Simulation summary

| Crystal | Space group | Case | observed | Method | Remark | Result |
|---|---|---|---|---|---|---|
| In2ZnSe4 | #111 | -1% biaxial strain in the (001) plane | unstrained In2ZnSe4 (alloy, I-42m): smallest direct gap = 1.82 eV | HSE06 | - | calculated smallest direct gap 1.856 eV; energy relative to the unstrained cell 0.936 meV/atom; mean in-plane stress, positive in tension -0.557 GPa |
| In2Te2BrI | Cm | - | - | rVV10 | - | calculated smallest direct gap 0.910 eV |
| ZnY6GeN8 | #111 | - | - | GW (G₀W₀@HSE06) | - | calculated smallest direct gap 1.465 eV |
| Zn4SnSe5 | #44 | - | - | HSE06 | - | calculated smallest direct gap 1.723 eV |
| CuIn2AsSe2 | I-4m2 | - | - | B3PW91 | - | calculated smallest direct gap 0.594 eV |
| Ga2BaB2O7 | #155 | on the lattice of SrGa2B2O7 | - | PBEsol | - | calculated smallest direct gap 4.231 eV |
| CaV2O6 | C2/m | +1% uniaxial strain along [001], other dimensions held | - | TPSSh | - | calculated smallest direct gap 3.918 eV |
| GeB2ZrS3O3 | #1 | - | - | r2SCAN | - | calculated smallest direct gap 2.609 eV |
| SnHgCl6 | #148 | - | - | RS-DDH | - | calculated smallest direct gap 3.302 eV |
| InCdAsS | #160 | +1.5% uniaxial strain along [0001], other dimensions held | - | B3PW91 | - | calculated smallest direct gap 0.965 eV |
| Al3Ga4Sb4As3 | #160 | - | - | HSE06 | - | calculated smallest direct gap 0.327 eV |
| rhombohedral YOCl | - | - | - | HSE06+D3 | - | calculated smallest direct gap 6.305 eV |
| Ta2Ca2O7 | #63 | at 20 GPa | - | HSE06 | - | calculated smallest direct gap 4.484 eV |
| HfPbO3 | #46 | - | HfPbO3 (perovskite, Pbam): band gap = 3.4 eV (optical measurement) | DD-r2SCANH | - | calculated smallest direct gap 4.090 eV |
| Sr2CaPbTe4 | P2/m | - | - | DD-RSH-CAM | - | calculated smallest direct gap 2.882 eV |
| kawazulite (Bi2Te2Se) | - | - | band gap = 0.3 eV (n-type) | evGW0@r2SCAN | - | calculated smallest direct gap 0.675 eV |
| PbCl4 | #15 | at 4.5 GPa | - | DD-r2SCANH | - | calculated smallest direct gap 3.203 eV |
| YKS2 | #164 | - | - | WC | - | calculated smallest direct gap 2.932 eV |
| IrPTe | #31 | - | - | HSEsol | - | calculated smallest direct gap 1.816 eV |
| Be3HgS2Se2 | #25 | +0.8% biaxial strain in the (001) plane | - | HISS | - | calculated smallest direct gap 2.845 eV |
| half-Heusler NiZrGe | #216 | - | - | LDA | - | calculated smallest direct gap 0.958 eV |
| HgZnBe2S4 | #111 | - | - | r2SCANh | - | calculated smallest direct gap 2.936 eV |
| Al3P2Sb | #119 | +1% uniaxial strain along [001] | - | GW (G₀W₀@r2SCAN) | - | calculated smallest direct gap 2.007 eV |
| NbPO5 | #129 | on the lattice of NbAsO5 | - | RS-DDH | - | calculated smallest direct gap 5.742 eV |
| CuRbCs4O2Te | #123 | on the lattice of Cs4RbCuO2Se | - | mBEEF | - | calculated smallest direct gap 1.126 eV |
| HgPbS2 | P-4m2 | at 2 GPa | - | HSE06 | - | calculated smallest direct gap 1.638 eV |
| BiInSe | #11 | - | - | HSE06+D3(BJ) | - | calculated smallest direct gap 1.351 eV; hole mass (harmonic mean over directions) 0.364 m_e; shear modulus (Hill average) 12.05 GPa; Young's modulus (Hill average) 30.77 GPa; Poisson's ratio (Hill average) 0.277 |
| Pb5S2Se2Te | #160 | - | - | HISS | - | calculated smallest direct gap 0.955 eV |
| ZnCd3Te3S | #25 | - | - | HSE06 | - | calculated smallest direct gap 1.281 eV |
| SnBi2PbO6 | #146 | - | - | HSE06 | - | calculated smallest direct gap 3.553 eV |
| AlBN2 | #160 | +2.25% shear strain between [1-100] and [0001] | - | HSE06 | - | calculated smallest direct gap 5.173 eV |
| GeSi2 | #141 | +2.4% biaxial strain in the (001) plane | - | GFN1-xTB (tight binding) | doubtful: the gap is so narrow that the bands may be crossed or inverted | calculated smallest direct gap 0.106 eV |